Computed values

DFT-r2SCAN gives C14 YOs$_2$ a volume of 17.9 Å³ per atom.

DFT-PBEsol predicts that TiIrCo$_2$ (No. 123) has a volume of 12.1 Å³ per atom.

PBE+U predicts that AgFeVF$_6$ (No. 102) has a lattice constant a of 5.055 Å and a lattice constant c of 9.959 Å.

DFT (LDA) predicts that Co$_3$Au$_3$Sn$_2$ (No. 160) has a density of states within about 0.2 eV of the Fermi level of 0.973 states/eV per atom, a spin polarisation near the Fermi level of -48.76 % and a largest spin moment on one atom of 1.426 μB.

PET-OMat-S+D3(BJ) (machine-learned potential) gives NaLi5P2 (P3m1) (remark: without LO-TO splitting) a highest zone-center phonon frequency of 485 cm⁻¹.

DFT-PBE predicts that W2CO (Cc) (at 2 GPa) has a longest distance from O to its first shell of neighbours of 2.407 Å and a change in volume of -0.763 %.

PET-OMat-S (machine-learned potential) predicts that MnFePdNi$_5$ (No. 123) ((001) in-plane biaxial strain of -2.25%, no out-of-plane cell relaxation) has an energy relative to the unstrained cell of 11.95 meV/atom and a mean in-plane stress, positive in tension of -8.745 GPa.

DFT-HSE06 gives CaCdC$_2$O$_6$ (No. 148) a calculated smallest direct gap of 6.466 eV.

revPBE+D3(BJ) predicts that Al$_3$NPSb (No. 156) has a volume of 18.3 Å³ per atom.

DFT-PBEsol gives TiTaCr$_2$N$_4$ (No. 10) (under an applied pressure of 2.5 GPa) a net magnetic moment of 0.46 μB per atom.

PBE+SOC gives W2Ag (Fmmm) (-0.75% uniaxial strain along [100]) a density of states within about 0.2 eV of the Fermi level of 0.684 states/eV per atom and a mean Fermi velocity of 4.678 10⁵ m/s.

DFT-HSE06 predicts that LiAu$_3$O$_2$ (No. 166) has a calculated smallest direct gap of 2.021 eV.

SCAN predicts that Ca$_3$Au$_8$ (No. 229) (under an applied pressure of 3 GPa) has a density of states within about 0.4 eV of the Fermi level of 0.385 states/eV per atom.

PBEsol+U gives ordered ZnSnP$_{1.5}$As$_{0.5}$ (No. 5) (under biaxial strain of +2% in the (010) plane) a hole mass (harmonic mean over directions) of 0.127 m_e.

DFT-PBEsol predicts that LaFeSi (P4/nmm) (+1% uniaxial strain along [110]) has a lattice constant a of 4.065 Å, a lattice constant c of 6.990 Å, a density of 6.408 g/cm³, a mean distance to the nearest neighbour of 2.535 Å, a shortest distance from La to its first shell of neighbours of 2.983 Å and a longest distance from La to its first shell of neighbours of 3.283 Å. Measurements on unstrained LaFeSi (PbFCl type, P4/nmm) find a = 4.062, c = 7.179 Å.

SevenNet-0 (machine-learned potential) gives PtNi3Al4 (Pm) a volume of 12.9 Å³ per atom.

DFT-r2SCAN gives ordered CdS$_{0.5}$Se$_{0.5}$ (No. 8) (strained +3% in shear between [100] and [010]) a mean electron effective mass of 0.12 electron masses.

DFT-PBEsol gives TaRuIrCo (Pmmm) a formation energy of -0.39 eV per atom.

DFT-PBEsol gives ordered HgTe$_{0.5}$S$_{0.5}$ (No. 166) a density of states within about 0.2 eV of the Fermi level of 0.562 states/eV per atom and a mean Fermi velocity of 5.514 10⁵ m/s.

LDA (VWN) predicts that Pd (Fm-3m) has a density of states within about 0.2 eV of the Fermi level of 2.124 states/eV per atom, a mean Fermi velocity of 3.018 10⁵ m/s, a Drude plasma energy (mean over directions) of 7.499 eV and a resistivity times mean free path, ρλ (mean over directions) of 4.031 10⁻¹⁶ Ω m². In experiments on Pd (Fm-3m), the plasma energy is 6.5 eV (crystalline, Drude fit).

DFT-PBEsol predicts that LuSi2TaO8 (I-4) (+2.4% biaxial strain in the (001) plane, other dimensions held) has a calculated smallest direct gap of 3.204 eV.

HSE06@PBE predicts that HfO2 (P42/nmc) (-2% uniaxial strain along [001]) has a calculated smallest direct gap of 6.379 eV. As measured, unstrained HfO2 (phase not stated) has a smallest direct gap of 5.9 eV.

SevenNet-l3i5 (machine-learned potential) predicts that ordered GeZr$_{0.5}$Hf$_{0.5}$O$_3$ (No. 123) has a formation energy of -2.03 eV per atom.

rev-vdW-DF2 gives Ge$_2$SbGaTe$_5$ (No. 156) (under biaxial strain of -4.5% in the (0001) plane) a calculated band gap of 0.00 eV.

DFT-PBE predicts that cubic PbHfO3 (Pm-3m) (started as Pmmm) has a calculated band gap of 2.45 eV. In experiments on PbHfO3 (perovskite, Pbam), the band gap is 3.4 eV (optical measurement).

DFT-PBEsol gives TaC (P3m1) a volume of 13.7 Å³ per atom. As measured, TaC (Fm-3m) has a volume of 11.04 Å³/atom (diffraction).

DFT (LDA) gives MnFe3Ge8 (C222) (+2% uniaxial strain along [010], other dimensions held) a net magnetic moment of 0.34 μB per atom.

DFT-PBEsol gives zabuyelite (Li$_2$CO$_3$) ((100) in-plane biaxial strain of -2.25%, no out-of-plane cell relaxation) a mean electron effective mass of 1.78 electron masses.

DFT-PBE gives tetragonal WO3 (P4/ncc) (+3% biaxial strain in the (100) plane, other dimensions held) a mean distance to the nearest neighbour of 1.847 Å, a shortest distance from O to its first shell of neighbours of 1.759 Å and a longest distance from O to its first shell of neighbours of 1.935 Å.

MACE-MPA-0 (machine-learned potential) gives MgZnSe2 (Pmc21) a volume of 25.5 Å³ per atom.

PBE+D3 gives trigonal Te (P3121) an elastic constant C44 of 37.81 GPa, a Poisson's ratio (Hill average) of 0.222, a longitudinal speed of sound in a polycrystal of 2.989 km/s, a transverse speed of sound in a polycrystal of 1.788 km/s and an elastic Debye temperature of 183.4 K. When it is measured, the C44 is 32.7 GPa (trigonal, single crystal, 298 K), the Poisson's ratio is 0.33 (hexagonal), the longitudinal speed of sound is 2610 m/s, or 2.61 km/s, the transverse speed of sound is 1.41 km/s (polycrystal, 98% dense, ultrasonic pulse-echo) and the Debye temperature is 153 K (low temperature limit).

PBE+D4 gives In$_2$NSb (No. 160) a density of states within about 0.2 eV of the Fermi level of 0.419 states/eV per atom.